Calculated properties

Calculations on Li2Co3B2 [Pbam] with DFT-r2SCAN yield a shear modulus G of 94 GPa and a tensile modulus of 234 GPa.
Calculations on AlAsO3 (aluminum arsenite) [R-3] with G₀W₀@r2SCAN yield a computed G0W0 band gap of 6.46 eV.
With DFT-r2SCAN, we obtain for rutile germanium dioxide [P42/mnm] an atomic volume of 9 Å3/atom. Measurements on it find a volume of 9.23 Å³/atom (diffraction).
With DFT-r2SCAN, we obtain for a (100)-oriented Ni4 Np1 Pt1 surface [F-43m] a work function of 4.6 eV.